| crystal | space group | system | functional | remark | computed bandgap [eV] | experiment |
|---|---|---|---|---|---|---|
| Be2CuAlTe4 | I-42m | at 3 GPa | HSE06 | - | 2.27 | - |
| Rh3ZnGa2 | P4/mmm | - | r2SCAN | - | 0.00 | - |
| In5N2As3 | R3m | at 3 GPa | HSE06 | - | 0.00 | - |
| InSbSSe2 | P3m1 | +1.5% shear strain between [11-20] and [1-100] | r2SCAN+D3(BJ) | - | 0.65 | - |
| In4BAs2PSb2 | Cm | under biaxial strain of -2.4% in the (001) plane | HSE12s+SOC | - | 0.39 | - |
| Cu2ZnSnSe4 | I-42m | -0.8% strain applied along the [110] axis | HSE06 | - | 0.70 | unstrained Cu2ZnSnSe4 (kesterite): band gap = 1.0 eV (direct) |
| In2AlAsSb2 | P3m1 | under biaxial strain of -1% in the (0001) plane | PBEsol | - | 0.00 | - |
| AlIn2Te2S2 | Cm | - | r2SCAN | - | 0.00 | - |
| Hf4ZnAlN2 | P-6m2 | - | PBEsol | - | 0.00 | - |
| Pb4SnS4Se | R-3m | - | HSE06 | - | 0.57 | - |
| Rb2ZnCl4 | I4/mmm | - | r2SCAN | - | 3.92 | - |
| GaB2P2Sb | P3m1 | - | sX-LDA | - | 0.55 | - |
| cubic ReO3 | Pm-3m | +1.5% uniaxial strain along [111], other dimensions held | WC | - | 0.00 | unstrained ReO3 (Pm-3m): band gap = 0 eV (metallic, no gap) |
| MgHgTe2 | I-42d | - | AM05 | - | 0.79 | - |
| 3R-AgInO2 | - | -1% strain applied along the [11-20] axis | HSE06 | - | 1.62 | AgInO2 (R-3m): optical gap = 2.1 eV (from a Tauc plot, at an unstated temperature, by diffuse reflectance, on a powder) |
| AgCuTlInS4 | I-4 | on the lattice of AgCuTlInSe4 | HSE06 | - | 0.40 | - |
| SrO2 | C2/c | - | DD-RSH-CAM | - | 7.35 | - |
| MgZn4SSe4 | R3m | - | HSE06 | - | 2.61 | - |
| Mg4Pb2Se5S | C2/m | - | HSE06 | - | 1.60 | - |
| Li2AlGaI8 | C2 | +0.75% uniaxial strain along [001] | PBEsol | - | 2.67 | - |
| InSbGeTe4 | R3m | under biaxial strain of +1% in the (0001) plane | rev-vdW-DF2 | doubtful: the gap is so narrow that the bands may be crossed or inverted | 0.13 | - |
| TiMoRu3Co3 | P4mm | - | PBEsol | - | 0.00 | - |
| ZnSbO2F | P21/m | - | HSE06 | - | 4.06 | - |
| AgGaSe2 | P-4m2 | +2.4% uniaxial strain along [110] | evGW0@r2SCAN | - | 0.82 | unstrained AgGaSe2 (chalcopyrite, I-42d): band gap = 1.8 eV (298 K, direct) |
| Y2TeSeF2 | C2/m | +1% biaxial strain in the (010) plane, other dimensions held | DD-RSH-CAM | - | 1.95 | - |
| Ta2MoCB2 | Pm | - | HISS | - | 0.00 | - |
| Nb2Mo3 | R-3m | at 2 GPa | r2SCAN+D3(BJ) | - | 0.00 | - |
| CsPtO6I | P312 | - | WC | - | 1.24 | - |
| rock-salt CaO | - | under biaxial strain of +0.8% in the (111) plane | r2SCAN+D3(BJ)-ATM | - | 4.17 | unstrained CaO (Fm-3m): band gap = 6.9 eV (direct, optical) |
| GaAl4BAs6 | Cm | - | GW (G0W0 from HSE06) | - | 1.65 | - |
| V3Se2 | I4/mmm | - | HISS | - | 0.00 | - |
| Zn8SeTe7 | P3m1 | - | r2SCAN0 | - | 2.58 | - |